Computed values

1. trigonal InAlAs2(10-10) surface (space group P-3m1), 13.3 Å film: r²SCAN calculated bandgap 0.00 eV
2. FeRhGe (space group P-62m): PBEsol calculated bandgap 0.00 eV
3. orthorhombic PbGePBr (space group Pmn2_1), atomically thin sheet, 2 layers: HSE06 calculated bandgap 1.06 eV
4. monoclinic Sn2GeSi(110) surface (space group C2/m), 12.2 Å film, hydrogen-capped: revPBE calculated bandgap 0.88 eV
5. alpha-LiFeO2-type LiInO2(110) surface, 6.1 Å film: r²SCAN calculated bandgap 2.13 eV [experiment: bulk LiInO2 (tetragonal, I41/amd): band gap = 4.0 eV (powder, UV-vis diffuse reflectance)]
6. SnGeSSe3, atomically thin sheet: PBE calculated bandgap 0.33 eV
7. Ge4Se3S (space group Pm): PBEsol+SOC calculated bandgap 0.68 eV [experiment: GeS0.25Se0.75 (alloy, Pnma): band gap = 1.27 eV (nanostructure, diffuse reflectance)]
8. alpha-cristobalite GeO2 (space group P41212), (100) surface, 9.9 Å film: r²SCAN calculated bandgap 3.86 eV [experiment: bulk GeO2 (rutile, P42/mnm): band gap = 4.6 eV (single crystal, spectroscopic ellipsometry)]
9. chalcopyrite CuInSe2 (space group I-42d), (110) surface, 4.1 Å film: PBEsol calculated bandgap 1.28 eV [experiment: bulk CuInSe2 (chalcopyrite, I-42d): band gap = 1.04 eV (300 K)]
10. trigonal WSeTe (space group P-3m1), atomically thin sheet, 1 layer: HSE06@PBE calculated bandgap 1.93 eV
11. cubic CsI(001) surface (space group Fm-3m), 7.6 Å film: HSE06@PBE calculated bandgap 4.88 eV [experiment: bulk CsI (B2 (CsCl-type), Pm-3m): band gap = 6.3 eV]
12. Ga3Te2Se (space group Cm): HSE06@PBE calculated bandgap 1.19 eV [experiment: Ga3Te2Se (alloy, C2/m): band gap = 1.78 eV (nanostructure, room-temperature photoluminescence)]